[DFT-PBEsol] D022 TaNi3 in I4/mmm: mean atomic volume = 11.9 A^3/atom [measured: volume = 12.26 Å³/atom (diffraction)]
[DFT (LDA)] PtZnAl4 in I422, uniaxial strain ε = +1.6% along [001]: mean atomic volume = 15.6 A^3/atom